DFT results

MgPb5SSe5 in P2/m; GLLB-SC; theoretical band gap 0.98 eV
NbRu2 in I4/mmm; DFT-HSE06; theoretical band gap 0.00 eV
Co2NbTaSi2 in P-4m2, no. 115, (001)-plane biaxial strain: -0.75%; WC; theoretical band gap 0.97 eV
MgCa3O4 in Cmmm, no. 65, uniaxial [001] strain of +1.6%; DFT (LDA); theoretical band gap 3.75 eV
H3OI in R3m, no. 160; r2SCAN+rVV10 (remark: doubtful: it relaxed to a cell whose proportions differ from the given one's by over 8%); theoretical band gap 4.32 eV
PtAg2F6 in R-3, no. 148, [1-100]–[0001] shear strain: +2.25%; DD-r2SCANH; theoretical band gap 6.20 eV
Sc2Mn2RuSn in C2/m; DFT-PBEsol; theoretical band gap 0.00 eV
MgYCuGa in F-43m; DFT-HSE06; theoretical band gap 0.00 eV
Ca2SrSSe2 in Immm, no. 71, (001)-plane biaxial strain: -3.6%; DFT-HSE06; theoretical band gap 2.71 eV
fluorite-type strontium chloride in Fm-3m, no. 225, (111)-plane biaxial strain: -2.4%; TASK; theoretical band gap 7.82 eV; vs experimental value: unstrained SrCl2 (Fm-3m): band gap 7.5 eV (Cl K and L2)
GaAlMg3Se6 in R3m, no. 160, uniaxial [1-100] strain of +1.5%; DFT (LDA) (remark: doubtful: the gap is so narrow that the bands may be crossed or inverted); theoretical band gap 0.03 eV
HgSrKAs in F-43m, no. 216, constrained to the KSrHgSb lattice; DFT-HSE06; theoretical band gap 1.17 eV